Calculated properties

Calculations on Nb<sub>2</sub>Ru<sub>2</sub>CN<sub>2</sub> (space group Imm2) with SG4 yield a formation energy from the elements of -0.28 eV per atom. Calculations on Hf2CrN (space group Immm) with DFT-LDA yield a formation energy from the elements of -0.90 eV per atom. Calculations on Ga2CS (space group P-4m2) with GGA-PBEsol yield a formation energy from the elements of -0.14 eV per atom. As measured, BaSiO3 (P212121) has a formation enthalpy of -1623.6 kJ/mol (298 K). Calculations on barium metasilicate (space group P2<sub>1</sub>2<sub>1</sub>2<sub>1</sub>) with r2SCAN meta-GGA yield a formation energy from the elements of -3.23 eV per atom. With GGA-PBEsol, we obtain for PbSi<sub>3</sub>CGe<sub>3</sub> (space group Amm2) a formation energy from the elements of 0.43 eV per atom. With AM05, we obtain for Ti<sub>4</sub>C<sub>2</sub>AsP (space group P-6m2) (remark: doubtful: it includes the strain energy of another functional's geometry) a formation energy from the elements of -1.02 eV per atom. With HSE06 hybrid DFT, we obtain for tantalum tetraboride (space group P6<sub>3</sub>/mmc) a formation energy from the elements of -0.26 eV per atom. With HSE06 hybrid DFT, we obtain for Sc<sub>2</sub>AsN (space group P4/mmm) a formation energy from the elements of -1.25 eV per atom. With GGA-PBEsol, we obtain for CdAlPSe (space group R3m) a formation energy from the elements of -0.52 eV per atom. Calculations on RhCu<sub>5</sub> (space group Cmmm) with r2SCAN meta-GGA yield a formation energy from the elements of 0.01 eV per atom. Calculations on SrPdCd (space group P-6m2) with r²SCAN+SOC yield a formation energy from the elements of -0.52 eV per atom. With MACE-MPA-0 (machine-learned potential), we obtain for Pb<sub>2</sub>HfSe<sub>4</sub> (space group I4/mmm) a formation energy from the elements of -0.67 eV per atom. With r2SCAN meta-GGA, we obtain for K2NiF4-type Ba<sub>2</sub>RuO<sub>4</sub> (space group I4/mmm) a formation energy from the elements of -2.27 eV per atom. With r2SCAN meta-GGA, we obtain for LiYSe<sub>2</sub> (space group R-3m) a formation energy from the elements of -1.98 eV per atom. With GGA-PBEsol, we obtain for PbCd2SeTe2 (space group Cm) a formation energy from the elements of -0.33 eV per atom. With r2SCAN meta-GGA, we obtain for NbAuAl<sub>2</sub> (space group P4/mmm) a formation energy from the elements of -0.32 eV per atom. Calculations on TaNbAu<sub>2</sub> (space group P4/mmm) with r2SCAN meta-GGA yield a formation energy from the elements of -0.09 eV per atom. Calculations on TaNi2Sn (space group Fm-3m) with rMS-RPBEl yield a formation energy from the elements of -0.22 eV per atom. With r2SCAN meta-GGA, we obtain for Ag<sub>5</sub>In (space group P-62m) a formation energy from the elements of -0.04 eV per atom. With PET-MAD-S 1.6 (machine-learned potential), we obtain for WTi<sub>3</sub> (space group Cmmm) a formation energy from the elements of 0.04 eV per atom. Calculations on digallium pentatelluride (space group I4/m) with DFT-LDA yield a formation energy from the elements of -0.22 eV per atom. Calculations on Rb<sub>2</sub>NaAsF<sub>6</sub> (space group Fm-3m) with r²SCAN+D3(BJ)-ATM yield a formation energy from the elements of -2.72 eV per atom. Calculations on LaYV<sub>2</sub>O<sub>8</sub> (space group I-4m2) with GGA-PBEsol yield a formation energy from the elements of -3.11 eV per atom. When ZrCo2 (Fd-3m) is measured, the formation enthalpy is -107 kJ/mol (298 K, direct synthesis calorimetry). Calculations on C15 ZrCo<sub>2</sub> (space group Fd-3m) with r2SCAN meta-GGA yield a formation energy from the elements of -0.16 eV per atom.